Simulation summary

* dicalcium cuprate (Ca2CuO3) (#71): BEEF-vdW V/N 13.1 Å3/atom [observed: volume 12.56 Å³/atom (diffraction)]
* AlRuBiLaO6 (#146), under an applied pressure of 6 GPa: BEEF-vdW calculated band gap 0.00 eV
* ordered Sn0.6Si0.3Ge0.1 (#160), uniaxial [11-20] strain of +1%: HSE06 V/N 29.1 Å3/atom
* ordered Mg0.875Zn0.125 (#225): SOGGA V/N 21.2 Å3/atom
* Ti3NbPt2 (P4/mmm): r2SCAN DOS within ~0.4 eV of EF 1.091 states/eV per atom, highest Gamma-point phonon wavenumber of the calculated cell 291.2 cm^-1
* NiAlGe (F-43m), +2.4% uniaxial strain along [110], other dimensions held: HSE06 DOS within ~0.2 eV of EF 0.275 states/eV per atom, average Fermi velocity 10.95 10⁵ m/s, strain energy Es 5.035 meV/atom, uniaxial stress (tension positive) 4.797 GPa
* YIn2AlN4 (Pm): r2SCAN average distance from the In site to its 4 nearest neighbors 2.161 angstrom
* In5AuBa (#123): SG4 min. optical phonon freq. at Γ (imag. as negative) 50.66 cm^-1
* CsAuF6 (R-3): r2SCAN (remark: doubtful: two programs disagree under PBEsol) V/N 17.8 Å3/atom
* TaZr2C2 (#15): r2SCAN ΔHf -0.86 eV atom⁻¹
* AgBaCl6 (#166): PBEsol ΔHf -1.08 eV atom⁻¹
* tricopper germanide (Cu3Ge) (#123), at the lattice parameters of Pd3Ge: r2SCAN calculated band gap 0.00 eV
* CuGeSb (P213): PBEsol bulk modulus K 86 GPa
* ordered Sn0.375Si0.125Ge0.5 (#38), (100) plane strained biaxially by -0.5%: MACE-MPA-0 (machine-learned potential) strain energy Es 0.370 meV/atom, average of the two in-plane principal stresses (tension taken as positive) -0.434 GPa
* LaSr2LiSe4 (#10): HISS (remark: without LO-TO splitting) top zone-centre optical mode 209 cm^-1
* MnIrCoSi (F-43m), at 12 GPa: r2SCAN DOS within ~0.2 eV of EF 0.214 states/eV per atom, average Fermi velocity 6.729 10⁵ m/s, spin polarization near the Fermi level 99.93 %, largest local spin magnetic moment μ_spin 3.428 μ_B